Calculated properties

RS-DDH predicts that WBa2O3F4 (Cc) has a calculated widest gap near the Fermi level of 6.867 eV and a calculated gap between filled and empty levels of 6.867 eV.
DFT-HSE06 gives aluminum substituting for boron in YK3B2O6 (Pnnm) (12.5% Al substitution) a calculated widest gap near the Fermi level of 4.471 eV and a calculated gap between filled and empty levels of 4.471 eV.
QSGW predicts that Zn2PN3 (Cmc21) has a calculated widest gap near the Fermi level of 4.970 eV and a calculated gap between filled and empty levels of 4.970 eV. Experiment gives Zn2PN3 (Cmc21) a band gap of 3.8 eV (powder, 295 K, diffuse reflectance).
DD-r2SCANH predicts that lead substituting for indium (site 2 of 2) in InTlBr3 (R3) (1 out of 6) has a calculated widest gap near the Fermi level of 0.747 eV and a calculated gap between filled and empty levels of 0.000 eV.
BEEF-vdW predicts that sulfur substituting for chlorine in PtFr2Cl6 (Fm-3m) (1 out of 24) has a calculated widest gap near the Fermi level of 0.885 eV and a calculated gap between filled and empty levels of 0.000 eV.
HSEsol predicts that ordered Mg0.5Hg0.5Se (P1) has a calculated widest gap near the Fermi level of 1.645 eV and a calculated gap between filled and empty levels of 1.645 eV.
r2SCAN+SOC gives LaAuAsH (P3m1) a calculated widest gap near the Fermi level of 0.641 eV and a calculated gap between filled and empty levels of 0.641 eV.
DFT-HSE06 predicts that AsOF (Cc) has a calculated widest gap near the Fermi level of 5.523 eV and a calculated gap between filled and empty levels of 5.523 eV.
DFT-HSE06 predicts that Ag2BeGeSe4 (I-4) has a calculated widest gap near the Fermi level of 1.730 eV and a calculated gap between filled and empty levels of 1.730 eV.
DFT-HSE06 gives silver substituting for cadmium (site 2 of 2) in BiAlCd2O6 (R3) (1 out of 8) (remark: doubtful) a calculated widest gap near the Fermi level of 1.169 eV.
DD-PBE0 gives oxygen substituting for sulfur (site 2 of 3) in InPS3Se (P1) (1 out of 18) a calculated widest gap near the Fermi level of 3.447 eV and a calculated gap between filled and empty levels of 3.447 eV.
DFT-HSE06 gives an ultrathin sheet of PbI2 a calculated widest gap near the Fermi level of 3.275 eV and a calculated gap between filled and empty levels of 3.275 eV.
DD-RSH-CAM gives zinc substituting for boron in SrB2PtO6 (R-3) (1 out of 8) a calculated widest gap near the Fermi level of 3.732 eV, a calculated gap between filled and empty levels of 0.000 eV, a net spin moment of the cell of 1 μB and a largest spin moment on one atom of 0.266 μB.
DFT-PBEsol predicts that CrMg11Si12O36 (Imm2) (remark: doubtful) has a calculated widest gap near the Fermi level of 1.779 eV.
DFT-HSE06 predicts that a neutral missing selenium atom in ordered FeTe1.5Se0.5 (Pm) (24-atom simulation cell) has a calculated widest gap near the Fermi level of 1.142 eV and a calculated gap between filled and empty levels of 1.142 eV.
r2SCANh predicts that indium substituting for tin in SnMg2GeN4 (Pmn21) (1 out of 4) has a calculated widest gap near the Fermi level of 1.640 eV, a net spin moment of the cell of 1 μB and a largest spin moment on one atom of 0.560 μB.
DD-PBE0 predicts that PbTi2Ba3O9 (P-3m1) has a calculated widest gap near the Fermi level of 3.471 eV and a calculated gap between filled and empty levels of 3.471 eV.
r2SCAN0 gives BaAlBO3F2 (P63/m) a calculated widest gap near the Fermi level of 9.402 eV and a calculated gap between filled and empty levels of 9.402 eV. As measured, BaAlBO3F2 (P-62c) has an optical gap of 7.52 eV (UV absorption edge).
Hartree-Fock predicts that SnSr2O4 (Cmce) has a calculated widest gap near the Fermi level of 12.96 eV and a calculated gap between filled and empty levels of 12.96 eV. Experiment gives it an optical gap of 4.6 eV (roughly, at an unstated temperature, by optical absorption).
DD-r2SCANH+SOC predicts that a neutral missing oxygen atom (site 6 of 8) in Sn2HfGeO8 (Cm) (36-atom simulation cell) has a calculated widest gap near the Fermi level of 3.446 eV and a calculated gap between filled and empty levels of 3.446 eV.
sX-LDA gives a neutral indium antisite on the gallium site (site 1 of 3) in Ga3In2P4As (Cm) (30-atom simulation cell) a calculated widest gap near the Fermi level of 0.751 eV and a calculated gap between filled and empty levels of 0.751 eV.
DFT-PBEsol gives a neutral polonium antisite on the strontium site in MgSr2PoO6 (C2/m) (30-atom simulation cell) a calculated widest gap near the Fermi level of 1.481 eV and a calculated gap between filled and empty levels of 0.553 eV.
PBEsol+D3(BJ) predicts that tin substituting for aluminum in AlIn5P4As2 (Pm) (1 out of 4) has a calculated widest gap near the Fermi level of 0.420 eV and a calculated gap between filled and empty levels of 0.000 eV.
DFT-HSE06 predicts that Co substituting for Cd in stannite Cu2CdSiTe4 (I-42m) (1 in 4) has a calculated widest gap near the Fermi level of 1.153 eV, a calculated gap between filled and empty levels of 1.153 eV, a net spin moment of the cell of 3 μB and a largest spin moment on one atom of 2.608 μB.
DSH predicts that a neutral F vacancy (next to 2 Y) in NaLiY2F8 (Cmcm) (24-atom cell) has a calculated widest gap near the Fermi level of 8.091 eV, a calculated gap between filled and empty levels of 3.446 eV, a net spin moment of the cell of 1 μB and a largest spin moment on one atom of 0.060 μB.
DFT-HSE06 gives monoclinic NbAlO4 a calculated widest gap near the Fermi level of 5.129 eV and a calculated gap between filled and empty levels of 5.129 eV.
DFT (LDA) gives Ag substituting for Zn in MgCd2ZnTe4 (Pm) (1 in 4) a calculated widest gap near the Fermi level of 0.992 eV and a calculated gap between filled and empty levels of 0.000 eV.
BEEF-vdW predicts that ordered GaP0.625As0.375 (P1) has a calculated widest gap near the Fermi level of 1.223 eV and a calculated gap between filled and empty levels of 1.223 eV.
r2SCAN+D4 gives chlorine substituting for sulfur in ZnCu2Sr2O2S2 (I4/mmm) (25% Cl substitution) a calculated widest gap near the Fermi level of 0.464 eV and a calculated gap between filled and empty levels of 0.000 eV. In experiments on undoped ZnCu2Sr2O2S2 (I4/mmm), the band gap is 2.7 eV.
DFT-HSE06 gives a neutral Pb vacancy (site 2 of 3) in MgPb3S3Se (R3m) (32-atom cell) a calculated widest gap near the Fermi level of 0.822 eV and a calculated gap between filled and empty levels of 0.000 eV.
DFT-HSE06 predicts that ordered Mg0.25Zn0.75O (P21/m) has a calculated widest gap near the Fermi level of 3.416 eV and a calculated gap between filled and empty levels of 3.416 eV. Experimentally, Mg0.25Zn0.75O (alloy, P63mc) has a band gap of 3.83 eV (film, optical absorption).
DFT-HSE06 predicts that copper substituting for scandium (site 2 of 3) in B-type Sc2O3 (C2/m) (1 out of 12) has a calculated widest gap near the Fermi level of 2.689 eV and a calculated gap between filled and empty levels of 2.484 eV. In experiments on undoped Sc2O3 (Ia-3), the band gap is 6.0 eV (approximate).